DFT results

MnHg$_{2}$Sn$_{2}$ (No. 69); MACE-MPA-0 (machine-learned potential); lowest optical phonon frequency at Γ (imaginary shown as negative) 24.21 cm^-1
L11 NiCu (R-3m), -1.2% biaxial strain in the (0001) plane; LDA; calculated energy band gap 0.00 eV
CaAl$_{2}$HfO$_{6}$ (No. 44); GGA-PBE; formation energy -3.11 eV per atom
ZrN (P63/mmc); GGA-PBE; V/N 12.1 Å³/atom [experimental value: ZrN (Fm-3m): volume = 11.99 Å³/atom (diffraction)]
TaGe$_{2}$Sb (No. 156); r2SCAN+D3(BJ); N(E) within ~0.4 eV of E$_{F}$ 0.465 states/eV per atom
Ta$_{4}$C$_{3}$N (No. 221); PET-OMAD-S (machine-learned potential); polycrystalline P-wave velocity 5.872 km s⁻¹; polycrystalline shear wave velocity 3.200 km s⁻¹; Debye temperature (elastic) 480.5 K
rock-salt vanadium mononitride (No. 225); LDA; N(E) within ~0.2 eV of E$_{F}$ 0.799 states/eV per atom; average Fermi velocity 4.615 10⁵ m/s
pyrite-type iridium ditelluride; PET-OMat-S (machine-learned potential) (remark: doubtful: it includes the strain energy of another functional's geometry); formation energy -0.22 eV per atom
alpha-TiPd; r²SCAN; N(E) within ~0.2 eV of E$_{F}$ 1.035 states/eV per atom; average Fermi velocity 3.174 10⁵ m/s; ΔE relative to the CsCl-type structure -89.18 meV/atom
Sn$_{9}$Si$_{7}$ (No. 35), under biaxial strain of +1.6% in the (001) plane; MACE-MPA-0 (machine-learned potential); V/N 28.5 Å³/atom
ferric oxychloride (No. 13), under uniaxial strain of -1% in the [100] direction; LDA+U; magnetic moment 0.00 μB per atom
rock-salt CsCl (Fm-3m); LAK (remark: doubtful); hole effective mass (harmonic mean over directions) 2.006 mₑ